tetragonal ordered Hf$_{0.5}$Zr$_{0.5}$SiO$_4$ in I-4m2, tetragonal, biaxially strained by +2% in the (110) plane; SCAN; calculated electronic band gap: 5.21 eV
orthorhombic Te$_2$SO$_9$ in Cmmm, orthorhombic; DFT (PBE); calculated electronic band gap: 0.00 eV
tetragonal ordered Hf$_{0.5}$Ti$_{0.5}$N in P4/mmm, tetragonal, biaxially strained by -1.5% in the (001) plane; DFT (PBEsol); calculated electronic band gap: 0.00 eV
LuMn4Al8 in I4/mmm, at 2 GPa; DFT (PBEsol); calculated electronic band gap: 0.00 eV
RuIrCu6Al8 in Cmmm, +1% uniaxial strain along [100]; DFT (PBEsol); calculated electronic band gap: 0.00 eV
orthorhombic ordered Ca$_{0.5}$Sr$_{0.5}$HfO$_3$ in Amm2, orthorhombic; HSE06@PBE; calculated electronic band gap: 5.61 eV
trigonal Zn$_6$S$_5$Se in P3m1, trigonal; rSCAN; calculated electronic band gap: 2.23 eV
antipolar orthorhombic zirconium(IV) oxide, lattice parameters set to TiO$_2$ values; HSEsol; calculated electronic band gap: 4.96 eV [observed: unstrained ZrO2 (P21/c): band gap 5.5 eV]
Co4NiSi10 in C2/m, -3.6% uniaxial strain along [010], other dimensions held; r2SCAN meta-GGA; calculated electronic band gap: 0.00 eV
body-centered cubic elemental potassium, under an applied pressure of 4 GPa; DFT (PBE); calculated electronic band gap: 0.00 eV [observed: K (bcc, Im-3m) at ambient pressure: band gap 0 eV (a metal, no gap)]
trigonal InGa$_3$Al$_2$N$_6$ in P3m1, trigonal; HSE06@PBE; calculated electronic band gap: 2.19 eV
PbSi3C2Ge2 in P3m1, at 2 GPa; DFT-LDA; calculated electronic band gap: 0.00 eV